First-principles data

Crystal  Symmetry  System  experiment  Theory  Remark  Result
AlLuH$_{4}$F$_{2}$  I4/mmm, no. 139  -  -  PBEsol+D3(BJ)  doubtful: the cell and its end members may not have kept one structure  alloy formation enthalpy from the Fm$\bar{3}$m parent compounds LuAlF$_{6}$ and LuAlH$_{6}$ 2.618 meV per atom
Ga$_{3}$AlMg$_{2}$O$_{8}$  R$\bar{3}$m, no. 166  -  -  RPA@r2SCAN  -  alloy formation enthalpy from the Fd$\bar{3}$m parent compounds MgAl$_{2}$O$_{4}$ and MgGa$_{2}$O$_{4}$ 9.060 meV per atom
Al$_{4}$CuAg$_{5}$  Pm, no. 6  neutral vacancy on the Ag sublattice (V$_{Ag}$) (site 5 of 5), 40-atom cell  -  DFT (r2SCAN)  -  density of electronic states g(E) within roughly 0.4 eV on either side of the Fermi level 0.243 states/eV per atom
AgK$_{4}$Cl$_{5}$  I4, no. 79  (110) slab, 13.5 Å film  -  hybrid DFT (HSE06)  -  calculated energy gap 4.42 eV
NbZr$_{3}$Hf  P$\bar{1}$, no. 2  -  -  SevenNet-l3i5 (machine-learned potential)  without LO-TO splitting  highest optical phonon frequency at Γ 168 cm^-1
CoAl12  Im-3  -  -  hybrid DFT (HSE06)  -  calculated energy gap 0.00 eV
Al$_{5}$Ni$_{2}$Co$_{2}$Ru  Cm, no. 8  (11$\bar{2}$0) slab, 6.1 Å film  -  DFT (r2SCAN)  -  density of electronic states g(E) within roughly 0.2 eV on either side of the Fermi level 0.412 states/eV per atom; near-E$_{F}$ spin polarization -14.10 %; highest spin magnetic moment among all atomic sites 1.346 μB
Cu2GeSeTe2  Imm2  -  -  rVV10  doubtful: it includes the strain energy of another functional's geometry  formation energy -0.10 eV/atom
AgMgCl$_{3}$  R$\bar{3}$, no. 148  -  -  DFT (r2SCAN)  -  V/N 22.3 Å³ per atom
ZrHf$_{3}$S$_{6}$Se$_{2}$  Pm, no. 6  neutral Zr antisite on the Hf site (Zr$_{Hf}$) (site 1 of 3), 24-atom cell  -  DD-RSH-CAM  -  calculated largest energy gap near the Fermi level 1.600 eV; calculated highest occupied to lowest unoccupied eigenvalue gap 1.600 eV
NiPt$_{4}$Fe$_{4}$  I4/mmm, no. 139  (100) slab, 16.1 Å film  -  hybrid DFT (HSE06)  -  calculated energy gap 0.00 eV
Pt5Al  P-62m  (10-10) surface, 12.4 Å film  -  r2SCAN+SOC  -  work function 5.28 eV
Zr2Ir6B  Fm-3m  (111) surface, 18.6 Å film  -  DFT-PBEsol  -  work function 5.25 eV
CaB2C2  I4/mcm  (100) surface, 8.0 Å film  -  DFT (LDA)  -  calculated energy gap 1.55 eV
Cd$_{5}$S$_{2}$SeTe$_{2}$  Cm, no. 8  (010) slab, 6.5 Å film  -  DFT (r2SCAN)  -  conduction band minimum below the vacuum level 3.83 eV
Ni2Cu3Ag3Al2  Pm  -  -  DFT (LDA)  -  net magnetic moment μ 0.00 μB per atom
CoFeMn$_{2}$  I$\bar{4}$m2, no. 119  (100) slab, 6.9 Å film  -  DFT-PBEsol  doubtful  work function 4.64 eV
Ti3RuPd4  P4/mmm  (110) surface, 6.7 Å film  -  DFT (r2SCAN)  -  surface energy per unit area 1.88 J/m^2
Cu3Au-type SnNi$_{3}$  -  Ti replacing Ni (Ti$_{Ni}$), 1 in 24  -  DFT (r2SCAN)  -  lattice parameter along the a axis 3.710 angstrom; average distance from the dopant site to its 12 nearest neighbors 2.650 angstrom; change in cell volume per atom 1.771 %
Sn$_{4}$Cu$_{2}$Pd  R$\bar{3}$m, no. 166  -  -  DFT (LDA)  -  formation energy -0.10 eV/atom
Ga$_{2}$In$_{4}$N$_{3}$As$_{3}$  P3m1, no. 156  Mg replacing In (Mg$_{In}$) (site 4 of 4), 1 in 16  -  vdW-DF3-opt2  doubtful: it includes the strain energy of another functional's geometry  energy of substitution -1.33 eV
Ca6AuAg  I4/mmm  (100) surface, 7.8 Å film  -  PET-OMAD-S (machine-learned potential)  -  surface energy per unit area 0.49 J/m^2
Mg6CrNiO8  P4/mmm  neutral Mg vacancy (site 2 of 3), 32-atom cell  -  HSE12  -  cell spin magnetic moment 10 μB; highest spin magnetic moment among all atomic sites 2.662 μB
GaRhY  Pnma, no. 62  (010) slab, 8.5 Å film  -  DFT-PBEsol  -  density of electronic states g(E) within roughly 0.2 eV on either side of the Fermi level 0.718 states/eV per atom
LaOH  F$\bar{4}$3m, no. 216  (110) slab, 7.9 Å film  -  HSE12s  -  valence band maximum below the vacuum level 5.14 eV
InAu$_{3}$  Pmmn, no. 59  -  volume 17.98 Å³/atom (diffraction)  PET-OMat-S (machine-learned potential)  -  V/N 18.9 Å³ per atom
GaInCaF$_{6}$  P312, no. 149  -  -  DFT (r2SCAN)  -  calculated largest energy gap near the Fermi level 4.134 eV; calculated highest occupied to lowest unoccupied eigenvalue gap 4.134 eV
Rb$_{2}$SiH$_{5}$F  I4mm, no. 107  (100) slab, 8.6 Å film  -  hybrid DFT (HSE06)  -  valence band maximum below the vacuum level 4.97 eV
RuO2  P42/mnm  (110) surface, 9.5 Å film  -  MACE-MPA-0 (machine-learned potential)  -  surface energy per unit area 1.12 J/m^2
AlRu$_{2}$LaO$_{6}$  Pmn2$_{1}$, no. 31  -  -  hybrid DFT (HSE06)  doubtful: it includes the strain energy of another functional's geometry  formation energy -1.92 eV/atom
PbGe2Br6  C2/m  sheet, 1 layer  -  hybrid DFT (HSE06)  -  valence band maximum below the vacuum level 7.16 eV
tantalum digermanide  P3$_{2}$12, no. 153  neutral vacancy on the Ta sublattice (V$_{Ta}$), 27-atom cell  -  DFT (r2SCAN)  -  density of electronic states g(E) within roughly 0.4 eV on either side of the Fermi level 0.315 states/eV per atom